Simulation summary

tetragonal CrCo$_{4}$ in I4/m, No. 87 was studied in DFT-PBEsol (remark: doubtful), where its calculated band gap equals 0.0 eV.

Within HSEsol, C40 TaSi2 in P6422 is found to have a calculated band gap of 0.0 eV. Experimentally, it has a band gap of 0 eV (a metal, no gap).